GeSi₉ [R3m], uniaxially strained by -1% along [11̄00] | SevenNet-0 (machine-learned potential) | volume 20.6 A^3/atom
TiO₂ [P3₁21] | PBEsol | volume 19.6 A^3/atom [measured: TiO2 (P42/mnm): volume 10.41 Å³/atom (diffraction)]
Pd [I4/mmm] | EAM (force field) (remark: doubtful: it relaxed to a cell whose proportions differ from the given one's by over 8%) | volume 14.7 A^3/atom [measured: Pd (Fm-3m): volume 14.75 Å³/atom (diffraction)]
anatase-type SnO₂, +1.2% biaxial strain parallel to (001) | PBEsol | volume 13.9 A^3/atom [measured: unstrained SnO2 (P42/mnm): volume 11.92 Å³/atom (diffraction)]
MnS [Cmc2₁] | PET-OMat-S+D3(BJ) (machine-learned potential) (remark: doubtful) | volume 21.6 A^3/atom [measured: MnS (F-43m): volume 21.95 Å³/atom (diffraction)]
CuAlSSe [R3m], -2.25% biaxial strain in the (11-20) plane | PET-MAD-S 1.6 (machine-learned potential) | volume 19.5 A^3/atom
GeSc₂SeTe₃ [Imm2] | PBE | volume 28.1 A^3/atom
luzonite-type In₃GaAs₄ [P4̄3m], +3% biaxial strain parallel to (001) | PET-OMat-S (machine-learned potential) | volume 28.9 A^3/atom
Cu₃Sn [Pmmn], -1.6% biaxial strain parallel to (001) | PBE | volume 14.5 A^3/atom [measured: unstrained Cu3Sn (Pmmn): volume 14.05 Å³/atom (diffraction)]
NbMo [Cmm2] | PET-OMat-S (machine-learned potential) | volume 17.0 A^3/atom
GaAlN₂ [P3m1], P3m1-type order, 50% pairs of dissimilar atoms | PBE | volume 11.2 A^3/atom
In₂PAs [P4̄m2] | GFN1-xTB (tight binding) | volume 27.2 A^3/atom
AgCuAl [P3m1] | LDA | volume 14.1 A^3/atom
Zr6BSnSi [P-62m] | PET-OMat-S (machine-learned potential) | volume 19.8 A^3/atom
1T-SnSe₂ [P3̄m1], uniaxially strained by +0.75% along [112̄0] | PBE+D3(BJ) | volume 25.7 A^3/atom [measured: unstrained SnSe2 (P-3m1): volume 25.73 Å³/atom (diffraction)]
MoSSe [P-6m2], -0.8% uniaxial strain along [1-100] | GFN1-xTB (tight binding) (remark: doubtful: it relaxed to a cell whose proportions differ from the given one's by over 8%) | volume 18.9 A^3/atom